formula; symmetry; theory; atomic volume [A^3/atom]; experimental value
K4OCl2; I4/mmm, No. 139; r2SCAN meta-GGA; 29; -
Mg3Cd2N; P-3m1, No. 164; r2SCAN meta-GGA; 18; -
Na2PbSeBr2; I4/mmm, No. 139; optB86b-vdW; 28; -
K2Se3; Cmc21; DFT (PBEsol); 29; volume = 30.89 Å³/atom (diffraction)
CsNa(BF4)2; R-3, No. 148; r2SCAN meta-GGA; 15; -
RbAl2TaO6; R-3, No. 148; r2SCAN meta-GGA; 15; -
CsBaSb; Pnma; r2SCAN+rVV10; 47; -
K2NbSbO6; Fm-3m, No. 225; r2SCAN meta-GGA; 13; -
LaZnSbO; P4/nmm, No. 129; r2SCAN+rVV10; 21; -
ordered GeSe0.5S0.5; Pmc2_1, No. 26; HSE06 hybrid DFT; 23; -
DyPdGa2; Cmcm, No. 63; r2SCAN meta-GGA; 18; -
TlMo2TcTe3; P21/m; r2SCAN+rVV10; 25; -